[r2SCAN] WSi₃C₄ (P3m1), +2.25% equibiaxial strain in (0001): volume = 11.4 Å³/atom
[PET-OMAD-S+D3(BJ) (machine-learned potential)] Ga₄TeSe₂S (P3m1), P3m1 chemical order, 25% hetero-pairs: volume = 23.5 Å³/atom
[CHGNet 0.3.0 (machine-learned potential)] MnNiF₄ (Cmmm): volume = 12.6 Å³/atom
[PBE] TaNbCN (R3m), +2% biaxial strain in the (10-10) plane: volume = 11.4 Å³/atom
[PBEsol] Al (I41/amd): volume = 18.8 Å³/atom; vs observed: Al (Fm-3m): volume = 16.60 Å³/atom (diffraction)
[PBE] cubic perovskite PbZrO₃, starting symmetry: Pmmm: volume = 14.6 Å³/atom; vs observed: PbZrO3 (Pbam): volume = 14.25 Å³/atom (300 K, diffraction)
[PBEsol] Ga₃AlO₆ (Cm): volume = 10.3 Å³/atom
[PBEsol] HfZr₂TaMo₂ (Imm2), -3% equibiaxial strain in (001): volume = 18.5 Å³/atom
[PET-OMAD-S (machine-learned potential)] ZrTiWSi6 (P2): volume = 14.4 Å³/atom
[PBE] In₂NAs (P-4m2): volume = 22.1 Å³/atom
[r2SCAN] MgZnO2 (R-3m): volume = 9.5 Å³/atom
[MEAM (force field)] MnFe₂Co₂Ni₇ (Amm2), -3.6% equibiaxial strain in (001): volume = 10.8 Å³/atom